Calculations on bcc Fe (Im-3m) with DFT-PBEsol yield a density of electronic states g(E) within roughly 0.4 eV on either side of the Fermi level of 0.937 states/eV per atom, a spin polarization near the Fermi level of 35.02 % and a largest atomic spin magnetic moment of 2.102 Bohr magnetons. Experimentally, it has an ordered moment of 2.2 μB (for Fe, neutron scattering).

Calculations on FeCo8Se6S2 (I4/mmm, no. 139) with PET-OMat-S (machine-learned potential) yield a G_VRH of 44.81 GPa, an isotropic Young's modulus in the Voigt–Reuss–Hill (VRH) scheme of 118.1 GPa, a highest phonon frequency at q = 0 for the cell used in the calculation of 394.7 cm^-1, a Poisson's ratio (Voigt–Reuss–Hill average) of 0.318, a longitudinal sound velocity v_l (polycrystalline) of 5.016 km/s and a polycrystalline transverse sound velocity of 2.592 km/s.

Calculations on W2MoGe2Si4 (Fmm2) with DFT (r2SCAN) yield a formation enthalpy of -0.20 eV/atom.

With PET-OMat-S (machine-learned potential), we obtain for IrPt2NiSi4 (Pm, no. 6) a V/N of 14.4 Å³/atom.

Calculations on Te (0001) (P3121, no. 152) (4.0 Å film) with DFT-PBE (remark: doubtful: it includes the strain energy of another functional's geometry) yield a surface formation energy of 0.34 J m-2.

Calculations on the (11-20) surface of KTiS2 (R-3m) (5.5 Å film) with DFT-PBEsol yield a density of electronic states g(E) within roughly 0.2 eV on either side of the Fermi level of 0.486 states/eV per atom, a spin polarization near the Fermi level of 9.37 % and a largest atomic spin magnetic moment of 0.288 Bohr magnetons.

Calculations on Ag incorporated on the Cu sublattice (site 1 of 3) in AlCu (P-1, no. 2) (20% Ag) with DFT-PBEsol yield a density of electronic states g(E) within roughly 0.4 eV on either side of the Fermi level of 0.215 states/eV per atom.

With DFT-PBEsol, we obtain for 2H-CuAlO2 (11-20) (P63/mmc, no. 194) (5.7 Å film) a surface formation energy of 1.38 J m-2.

Calculations on Ag incorporated on the Mg sublattice in ilmenite-type MgGeO3 (1 in 8) with DFT (r2SCAN) yield a substitution energy of 7.19 eV.

With DFT-PBEsol, we obtain for a neutral native O interstitial in La2BiO2 (I4/mmm, no. 139) (25-atom cell) a maximum change in position of a host atom of 0.396 angstrom.

With DFT (LDA), we obtain for a neutral Ga monovacancy in alpha-Ga2O3 (R-3c, no. 167) (40-atom cell, Ga-rich) a ΔE_f of 9.88 eV.

With PBE+D3(BJ), we obtain for a 2D slab of Hf3ZrS5Se3 (Pm, no. 6) (1 layer) a calculated smallest direct gap of 0.730 eV.